Compound & Space group & Case & lab value & Method & Result \\
\hline
MgCuZn(110) surface & #74 & - & - & r²SCAN & work function 3.95 eV \\
Sr$_{3}$SnSe$_{2}$S$_{2}$ & #8 & - & - & r2SCAN+rVV10 & bulk modulus 43 GPa \\
Zr$_{3}$O & #148 & - & - & r²SCAN & net magnetic moment 0.00 μB per atom \\
Na$_{3}$Ga(PO$_{4}$)$_{2}$ & #2 & - & - & r²SCAN & formation energy -2.39 eV per atom \\
Mo4GaB4 & P-4m2 & - & - & r²SCAN & formation energy -0.45 eV per atom \\
Ac$_{4}$Be$_{3}$O$_{9}$ & #4 & - & - & HSE06 & calculated band gap 4.99 eV \\
PmCd$_{2}$F$_{7}$(20$\bar{2}$1) surface & #194 & - & - & r2SCAN+rVV10 & surface energy 0.78 J/m² \\
PdSb32O47 & P1 & - & - & r2SCANh & calculated band gap with spin-orbit coupling 2.41 eV; density 5.71 g/cm³ \\
Y$_{2}$NiN(101) surface & #63 & no spin & - & r²SCAN & surface energy 1.04 J/m² \\
K$_{5}$InMo$_{4}$O$_{16}$ & #15 & neutral vacant O site, O-rich & - & r²SCAN & formation energy 4.64 eV \\
NaSbO3 & Fd-3m & - & volume = 13.27 Å³/atom (diffraction) & r²SCAN & volume 13.5 Å³ per atom \\
RhPt5Ge2 & Cm & - & - & r²SCAN & formation energy -0.33 eV per atom \\
Fe$_{2}$Co$_{13}$ & #2 & - & - & r²SCAN & shear modulus 81 GPa; Young's modulus 214 GPa \\
germanium disulfide & #165 & - & GeS2 (P21/c): formation enthalpy = -125 kJ/mol (at 298 K, by fluorine bomb calorimetry) & r2SCAN+D4 & formation energy -0.27 eV per atom \\
AlSbO4 & P2/c & - & - & r2SCAN+rVV10 & volume 9.9 Å³ per atom \\
Zn$_{15}$Pb$_{2}$Ge$_{13}$Si$_{2}$As$_{32}$ & #81 & - & - & HSE06 & calculated band gap 0.00 eV \\